Simulation summary

crystal  symmetry  functional  G-modulus [GPa]  E [GPa]  experiment
Al₂GaTe₃  #36  r2SCAN+D4  12  30  -
C₈CsTe  #2  r2SCAN+rVV10  43  105  -
OSb₂Se₂  #12  r2SCAN+D4  19  46  -
RbRhS₂  #166  r2SCAN+rVV10  41  104  -
CaHfO₃ (calcium hafnate)  #148  DFT-r2SCAN  65  170  -
Zr8N9  P-3m1  DFT-r2SCAN  120  309  -
CoMnTi  #74  DFT-r2SCAN  90  219  -
Be₂Co₃NiSi₂  #224  DFT-r2SCAN  125  314  -
orthorhombic lithium thioindate  -  r2SCAN+rVV10  17  46  -
Ac₆BaSb₄SeTe₂  #139  DFT-PBEsol  28  71  -
Ru₇Ta  #187  DFT-r2SCAN  162  415  -
KO₅PdRbTe  #11  DFT-r2SCAN  33  86  -
Cd2Ga3As3Se2  Imm2  r2SCAN+rVV10  29  76  -
ZrTa2C3  Fddd  DFT-r2SCAN  217  526  -
Au₅Sr  #191  DFT-r2SCAN  26  71  -
Sc₂C (discandium carbide)  #166  DFT-r2SCAN  49  123  -
alpha-zinc diphosphide  -  r2SCAN+rVV10  47  119  shear modulus = 39.3 GPa (single crystal, ultrasonic velocities)
AsBiO₅Si  #2  DFT-r2SCAN  9  23  -
B₄Mg₂Tb₃  #164  r2SCAN+rVV10  49  122  -
double perovskite Ba₂MgO₆Te  -  DFT-r2SCAN  80  198  -
Ag₂Ba₂Nd  #127  DFT-PBEsol  12  33  -
Ir₂O₁₂Y₅  #12  DFT-r2SCAN  70  183  -
YF₃ (yttrium fluoride)  #165  DFT-r2SCAN  59  154  -
Cs₂CuNbTe₄  #70  DFT-r2SCAN  4  12  -